vdW-DF3-opt2 gives Re2C (P63/mmc) a G (polycrystalline average) of 272 GPa, a Young's modulus of a randomly oriented polycrystal of 668 GPa, an isotropic transverse contraction ratio of 0.231, a c11 of 740 GPa, a c12 of 231 GPa and a c13 of 211 GPa.
B3LYP gives CdCl2-type NiI2 (remark: it relaxed far from the starting structure) a ΔHf of -0.53 eV atom⁻¹. In the lab, it shows a formation enthalpy of -86 kJ/mol (298 K).
r2SCAN+rVV10 predicts that Ag2PdO2 (Immm) has an energy of cohesion of 3.64 eV atom⁻¹.
RPBE gives LiAl(PO4)(OH) (P-1) an a-axis lattice constant of 5.142 Å, a b-axis lattice constant of 5.310 Å, a length of lattice vector c of 7.218 Å, a unit-cell parameter α of 106.65 deg, a ∠(a, c) of 109.11 deg and a unit-cell parameter γ of 97.94 deg. Experimentally, LiAl(PO4)(OH) (P-1) has a = 5.18, b = 7.15, c = 5.04 Å (triclinic montebrasite, structure determination from earlier work, on the paper's own axes).
LC-ωPBE gives RbInS2 (C2/c) (on the r2SCAN+rVV10 structure) a calculated energy band gap of 8.26 eV.
PBE, Reuss's bound, as under hydrostatic pressure gives TmPO4 (I41/amd) a B0 of 137 GPa. Experiment gives it a bulk modulus of 144 GPa (zircon, 300 K, high-pressure XRD).
PBE0 predicts that Ce3Ga3Ge2O10S3 (P-62c) has a calculated energy band gap of 3.88 eV.
r2SCAN0 predicts that Eu2ZnGe2OS6 (P-421m) has a spin moment per Eu atom of 6.90 μ_B.
r2SCAN+rVV10 predicts that CsGeB3O7 (Pna21) has an energy of cohesion of 6.08 eV atom⁻¹.
vdW-DF-cx gives Na2Ta4O11 (R-3c) a calculated energy band gap of 3.55 eV. In the lab, it shows a band gap of 4.1 eV (powder, UV-vis diffuse reflectance).
r2SCAN+D4 predicts that alpha-B6O has an a-axis lattice constant of 5.362 Å and a length of lattice vector c of 12.244 Å. Experiment gives it a = 5.374, c = 12.331 Å (diffraction).
revPBE+D3, Reuss's bound, as under hydrostatic pressure gives paraelectric SbSI (Pnma) a B0 of 26 GPa.
HSE gives trigonal SbI3 a volume of 50.8 Å^3/atom. Experiment gives it a volume of 42.20 Å³/atom (diffraction).
HSEsol gives SbO2 (Pna21) a calculated energy band gap of 3.41 eV. In the lab, it shows a band gap of 3.26 eV (powder, UV-vis absorption at room temperature).
r2SCAN+rVV10 gives cubic Mg2Si a c33 of 129 GPa, a c44 of 50.9 GPa and a c66 of 50.9 GPa. When Mg2Si (Fm-3m) is measured, the C44 is 46.4 GPa.
GGA-PBE gives EuCdGeSe4 (Ama2) a volume of 28.0 Å^3/atom.